Within HSE06+D3, spinel CoCr2O4 [Fd-3m] (remark: D3 may have made this false) is found to have a cell parameter a of 8.278 Å. In experiments on CoCr2O4 (Fd-3m), a = 8.328 Å (cubic spinel, ceramic, X-ray diffraction).
alpha-InCl [P213] was studied in PBE, where its cell parameter a equals 12.590 Å. As measured, it has a = 12.37 Å (cubic).